DFT results

With r²SCAN, we obtain for La2Ni4CuSb3 (lanthanum nickel copper antimonide) (space group P-4m2) a ratio of the second-greatest to the greatest of the three principal plasma energies of 1, a share of sunlight that a flat surface absorbs of 49 %, a transmittance of daylight through a film 10 nm thick of 32 %, a plasmonic quality −ε1/ε2 at 633 nm of 0.00, a reflectance at 633 nm of 46 % and a contrast of the reflectance between polarisations at 633 nm of 2 points. With r2SCAN+U, we obtain for Li2BiCo3O8 (lithium bismuth cobalt oxide) (space group R-3m) a formation energy of -1.4 eV per atom. Calculations on RhBO3 (space group R-3c) with the Bethe-Salpeter equation (on r2SCAN's bands) yield a binding energy of the lowest singlet exciton by the Bethe-Salpeter equation of 0.794 eV, a height of the lowest singlet exciton above the lowest triplet of 405.6 meV, a best-polarised oscillator strength of the first bright exciton of 0.4 per nm³, a total oscillator strength of the first bright exciton of 0.24 per nm³, a separation of the lowest singlet from the first that isn't dark of 595 meV and a height of the first bright exciton above the lowest singlet of 611 meV. With r2SCAN+rVV10, we obtain for the (100) surface of WF6 (space group Pnma) a surface energy of 0.1 J/m². Calculations on Sc3BO6 (space group Cmc2_1) with Boltzmann equation in the hybrid HSE06 yield a share of the lattice thermal conductivity that is tunnelling between modes at 300 K by the Boltzmann equation in HSE06 of 12.15 %, a mean width of the phonons, as a share of their frequency, at 300 K by the Boltzmann equation in HSE06 of 1.89 % and a mean lattice thermal conductivity in HSE06 at 300 K of 5.33 W/(m K). With Boltzmann equation in r2SCAN, with Ca's mass set to 137.3, we obtain for CaTi(BO3)2 (space group R-3) (temperature: 300, mass of: Ca, mass: 137.3) a mean lattice thermal conductivity at 300 K by the Boltzmann equation in r2SCAN, with one element's mass changed of 7.03 W/(m K), a lattice thermal conductivity in its best direction at 300 K by the Boltzmann equation in r2SCAN, with one element's mass changed of 7.93 W/(m K), a lattice thermal conductivity in its worst direction at 300 K by the Boltzmann equation in r2SCAN, with one element's mass changed of 5.24 W/(m K), a ratio of the best direction's lattice thermal conductivity to the worst's at 300 K by the Boltzmann equation in r2SCAN, with one element's mass changed of 1.51, a mean lattice thermal conductivity with one isotope of each element at 300 K by the Boltzmann equation in r2SCAN, with one element's mass changed of 7.17 W/(m K) and a mean width of the phonons, as a share of their frequency, at 300 K by the Boltzmann equation in r2SCAN, with one element's mass changed of 1.67 %. Calculations on the (331) face of Tm4PdTl intermetallic (space group F-43m) with r²SCAN yield a surface energy of 1.2 J/m². With r²SCAN, we obtain for the (51-2) face of LiCdGaS3 (lithium cadmium gallium sulfide) (space group Cm) a surface energy of 0.5 J/m². With HSE, we obtain for Cd3BeS4 (cadmium beryllium sulfide) (space group Pmn2_1) (temperature: 300) a lattice thermal conductivity in its best direction at 300 K by the Boltzmann equation in HSE06 of 6.77 W/(m K), a mean lattice thermal conductivity with one isotope of each element at 300 K by the Boltzmann equation in HSE06 of 6.70 W/(m K), a share of the heat-carrying phonons' scattering that is by four-phonon collisions at 300 K by the Boltzmann equation in HSE06 of 12.2 %, a free path beyond which half of the heat is carried at 300 K by the Boltzmann equation in HSE06 of 196.7 nm, a lattice thermal conductivity along a at 300 K by the Boltzmann equation in HSE06 of 6.52 W/(m K) and a lattice thermal conductivity along b at 300 K by the Boltzmann equation in HSE06 of 6.20 W/(m K). With r²SCAN, we obtain for ZrTiC (zirconium titanium carbide) (space group C2/m) a density of 5.49 g/cm³, an energy above competing phases of 49 meV/atom, a cohesive energy of 6.70 eV/atom and a states at Fermi level of 0.64 per eV per atom. Calculations on ordered In0.25Ga0.75Se (space group P6_3mc) with HSE yield a calculated band gap of 1.7 eV. Calculations on the (311) face of Y4PdZn intermetallic (space group F-43m) with r²SCAN yield a surface energy of 1.1 J/m². Calculations on Ba4Cu2O7 (barium copper oxide) (space group P2_1/c) (temperature: 300) with HSE yield a lattice thermal conductivity in its best direction at 300 K by the Boltzmann equation in HSE06 of 3.37 W/(m K), a mean lattice thermal conductivity with one isotope of each element at 300 K by the Boltzmann equation in HSE06 of 3.31 W/(m K), a share of the heat-carrying phonons' scattering that is by four-phonon collisions at 300 K by the Boltzmann equation in HSE06 of 5.8 %, a free path beyond which half of the heat is carried at 300 K by the Boltzmann equation in HSE06 of 42.8 nm, a lattice thermal conductivity along a at 300 K by the Boltzmann equation in HSE06 of 3.19 W/(m K) and a lattice thermal conductivity along b at 300 K by the Boltzmann equation in HSE06 of 3.37 W/(m K). With r2SCAN+rVV10, we obtain for the (101) surface of RbCOF3 (space group P21/c) a surface energy of 0.2 J/m². With r²SCAN, we obtain for Ge (space group P43212) a volume of 21 Å³ per atom. In experiments on it, the volume is 20.45 Å³/atom (diffraction). Calculations on vanadium ditelluride (VTe2) (space group C2/m) with r2SCAN+rVV10, for the best-conducting or the mean polarisation (remark: above a zero of ε1 at 0.77 eV that is too damped to count) yield an energy of the lowest plasmon for the best-conducting or the mean polarisation of 18.01 eV.